As measured, BiLiO2 (Ibam) has a volume of 14.51 Å³/atom (diffraction). PW91 predicts that BiLiO2 (I4_1/amd) has a volume of 14.0 Å³ per atom. PET-MAD-S 1.6 (machine-learned potential) predicts that Mo2NbTa (P2/m) (uniaxial strain ε = +1.2% along [100]) has a volume of 16.8 Å³ per atom. r2SCAN meta-GGA gives Ge4MgO10Zn (Amm2) a volume of 10.6 Å³ per atom. revPBE gives O8TiZr3 (P-4m2) (at a pressure of 5 GPa) a volume of 11.1 Å³ per atom. MACE-MPA-0 (machine-learned potential) predicts that GeNi2Pd2Si3 (Pm) (uniaxial strain ε = -0.75% along [001]) has a volume of 13.7 Å³ per atom. DFT (PBEsol) gives La2Mn2O3Se2 (I4/mmm) (uniaxial strain ε = -2% along [100]) a volume of 17.0 Å³ per atom. In the lab, CoRhAs (Pnma) at ambient pressure shows a volume of 12.99 Å³/atom (diffraction). MACE-MPA-0 (machine-learned potential) gives CoRhAs (P-62m) (at 4 GPa) a volume of 13.7 Å³ per atom. MACE-MPA-0 (machine-learned potential) predicts that HfV5CN5 (P3m1) (-1.2% biaxial strain in the (0001) plane) has a volume of 9.5 Å³ per atom. PET-OMAD-S (machine-learned potential) gives Pt8GeSi3 (P2/m) a volume of 15.6 Å³ per atom. When YTiO3 (Pnma) is measured, the volume is 11.55 Å³/atom (293 K, diffraction). DFT (PBEsol) predicts that YTiO3 (Pm-3m) has a volume of 11.3 Å³ per atom. PET-OMat-S+D3(BJ) (machine-learned potential) gives Sb4Se3Te3 (P-1) a volume of 29.1 Å³ per atom. DFT (PBE) predicts that AsGa8P7 (Cm) has a volume of 21.2 Å³ per atom. Measurements on unstrained Cl3Zr (C2/m) find a volume of 40.84 Å³/atom (diffraction). PBE+D3(BJ) gives Cl3Zr (P6_3/mcm) (ε_biax = -2% in the (11-20) plane) a volume of 25.3 Å³ per atom. Measurements on MgTe (P63mc) find a volume of 32.42 Å³/atom (diffraction). PET-OMat-S (machine-learned potential) predicts that MgTe (Fm-3m) (relaxed from P3221) has a volume of 26.6 Å³ per atom. MACE-MPA-0 (machine-learned potential) gives MoNb (Cmmm) a volume of 16.8 Å³ per atom. revPBE predicts that AsGeI2K (P-6m2) (at a pressure of 1.5 GPa) has a volume of 37.1 Å³ per atom. DFT (PBE) predicts that B2C2Cd3Ge3 (P-6m2) has a volume of 15.9 Å³ per atom. As measured, MgAg2Cd (Fm-3m) has a volume of 18.29 Å³/atom (diffraction). r2SCAN meta-GGA predicts that MgAg2Cd (Fm-3m) has a volume of 18.3 Å³ per atom. DFT-LDA predicts that InB3N2As2 (Pmm2) has a volume of 13.9 Å³ per atom. DFT (PBEsol) gives SrCaPbTiO6 (I-4) a volume of 12.8 Å³ per atom. PBE+D3(BJ) gives NbSe4W (P-6m2) (ε_biax = -3.6% in the (0001) plane) a volume of 19.3 Å³ per atom. PBE+U gives Cr4DyO12Zn3 (Im-3) a volume of 10.2 Å³ per atom. PET-MAD-S 1.6 (machine-learned potential) predicts that Al5GaP6 (P31m) has a volume of 20.5 Å³ per atom. GFN1-xTB (tight binding) gives In4P3N (P-43m) a volume of 24.2 Å³ per atom.